Simulation summary

hybrid DFT (HSE06) gives rhombohedral GaAl₃Sb₄ (R3m) a computed smallest valence-to-conduction band separation at the same k-point of 1.32 eV and a computed band gap with SOC of 1.10 eV. hybrid DFT (HSE06) predicts that Mg2V2O7 (P21/c) has a computed smallest valence-to-conduction band separation at the same k-point of 4.31 eV. hybrid DFT (HSE06) predicts that HfZrO4 (P21) has a computed smallest valence-to-conduction band separation at the same k-point of 5.85 eV. HSEsol predicts that monoclinic LiSr₂MgZnGaN₄ (P2₁) has a computed smallest valence-to-conduction band separation at the same k-point of 2.78 eV, a computed band gap with SOC of 2.77 eV, a volumetric mass density of 5.04 g cm⁻³ and an energy relative to the most stable decomposition products of 13 meV per atom. hybrid DFT (HSE06) gives trigonal RbCuMo₂O₈ (P3̄) a computed smallest valence-to-conduction band separation at the same k-point of 2.72 eV. r2SCAN+rVV10 predicts that rock-salt barium monoxide (Fm3̄m) has a computed smallest valence-to-conduction band separation at the same k-point of 2.27 eV. Experiment gives it a smallest direct gap of 3.98 eV (NaCl type, single crystal, 2 K, direct gap at X point). hybrid DFT (HSE06) predicts that rhombohedral AgAuSc₂O₄ (R3̄m) has a computed smallest valence-to-conduction band separation at the same k-point of 2.94 eV and a computed band gap with SOC of 2.45 eV. hybrid DFT (HSE06) predicts that trigonal Si₂C₂H (P3̄m1) has a computed smallest valence-to-conduction band separation at the same k-point of 4.05 eV. DFT (r2SCAN) gives monoclinic SrTiV₂O₈ (C2/c) (ISPIN = 1) a computed smallest valence-to-conduction band separation at the same k-point of 2.91 eV. hybrid DFT (HSE06) predicts that orthorhombic GaSn₂Br₅ (Cmcm) has a computed smallest valence-to-conduction band separation at the same k-point of 2.28 eV. hybrid DFT (HSE06) predicts that monoclinic Li₇Zn₄InSi₄S₁₆ (P2) has a computed smallest valence-to-conduction band separation at the same k-point of 1.61 eV. hybrid DFT (HSE06) predicts that monoclinic BeZnGe₂As₄ (Pc) has a computed smallest valence-to-conduction band separation at the same k-point of 1.32 eV and a computed band gap with SOC of 0.98 eV. hybrid DFT (HSE06) gives ScAl2AsTe3 (P3m1) a computed smallest valence-to-conduction band separation at the same k-point of 1.00 eV and a computed band gap with SOC of 0.56 eV. hybrid DFT (HSE06) predicts that monoclinic barium disulfide (BaS₂) (C2/c) has a computed smallest valence-to-conduction band separation at the same k-point of 2.75 eV and a computed band gap with SOC of 2.72 eV. Measurements on BaS2 (C2/c) find a band gap of 2.7 eV (film, 295 K, optical transmission). hybrid DFT (HSE06) gives rhombohedral Te₄O₉ (R3̄) a computed smallest valence-to-conduction band separation at the same k-point of 3.79 eV. hybrid DFT (HSE06) predicts that tetragonal Li₂LaAlO₄ (I4̄2m) has a computed smallest valence-to-conduction band separation at the same k-point of 6.76 eV, a volumetric mass density of 4.53 g cm⁻³ and an energy relative to the most stable decomposition products of 27 meV per atom. hybrid DFT (HSE06) predicts that tetragonal LiCuMgSiS₄ (I4̄) has a computed smallest valence-to-conduction band separation at the same k-point of 3.71 eV. hybrid DFT (HSE06) predicts that triclinic (CH₄)₈(CS₂) (P1) has a computed smallest valence-to-conduction band separation at the same k-point of 4.75 eV. hybrid DFT (HSE06) predicts that rhombohedral lithium aluminum disulfide (LiAlS₂) (R3̄m) has a computed smallest valence-to-conduction band separation at the same k-point of 4.08 eV. hybrid DFT (HSE06) predicts that Zn2PH2F3 (Pmmn) has a computed smallest valence-to-conduction band separation at the same k-point of 4.60 eV, a volumetric mass density of 3.03 g cm⁻³ and an energy relative to the most stable decomposition products of 28 meV per atom. hybrid DFT (HSE06) predicts that monoclinic LaCuTe₂ (P2₁/c) has a computed smallest valence-to-conduction band separation at the same k-point of 1.21 eV and a computed band gap with SOC of 0.95 eV. hybrid DFT (HSE06) gives Ruddlesden-Popper distrontium titanate (I4/mmm) a computed smallest valence-to-conduction band separation at the same k-point of 3.76 eV, a computed band gap with SOC of 3.57 eV, a volumetric mass density of 5.05 g cm⁻³ and an energy relative to the most stable decomposition products of -11 meV per atom. Measurements on Sr2TiO4 (I4/mmm) find a band gap of 3.5 eV (powder, UV-Vis against BaSO4) and a density of 4.7 g/cm³. hybrid DFT (HSE06) gives monoclinic AgAu₂ScGa₂O₆ (C2/m) a computed smallest valence-to-conduction band separation at the same k-point of 1.98 eV. hybrid DFT (HSE06) predicts that ZnGe8N10 (R-3) has a computed smallest valence-to-conduction band separation at the same k-point of 3.05 eV. hybrid DFT (HSE06) predicts that Y2WO6 (P2/c) has a computed smallest valence-to-conduction band separation at the same k-point of 4.89 eV and a computed band gap with SOC of 4.81 eV. hybrid DFT (HSE06) gives monoclinic Mg₉HgAl₄Se₁₆ (C2) a computed smallest valence-to-conduction band separation at the same k-point of 2.93 eV and a computed band gap with SOC of 2.80 eV. hybrid DFT (HSE06) gives half-Heusler TaIrSn a computed smallest valence-to-conduction band separation at the same k-point of 2.34 eV and a computed band gap with SOC of 1.54 eV. Experiment gives it a smallest direct gap of 2.4 eV (powder, diffuse reflectance) and an optical gap of 2.4 eV (diffuse reflectance). hybrid DFT (HSE06) gives orthorhombic Mg₆ZnAlSbTe₇ (Pma2) a computed smallest valence-to-conduction band separation at the same k-point of 2.62 eV. hybrid DFT (HSE06) gives monoclinic W₃SeS₅ (Cc) a computed smallest valence-to-conduction band separation at the same k-point of 1.68 eV. hybrid DFT (HSE06) gives orthorhombic SrSi₆N₈ (Pmn2₁) a computed smallest valence-to-conduction band separation at the same k-point of 3.59 eV. hybrid DFT (HSE06) predicts that tetragonal Ra₂SrTi₂O₇ (I4/mmm) has a computed smallest valence-to-conduction band separation at the same k-point of 3.54 eV and a computed band gap with SOC of 3.37 eV. hybrid DFT (HSE06) predicts that cubic lutetium(III) oxide (Lu₂O₃) (Ia3̄) has a computed smallest valence-to-conduction band separation at the same k-point of 5.36 eV and a computed band gap with SOC of 5.32 eV. As measured, it has a band gap of 5.5 eV and a band gap of 5.8 eV (cubic).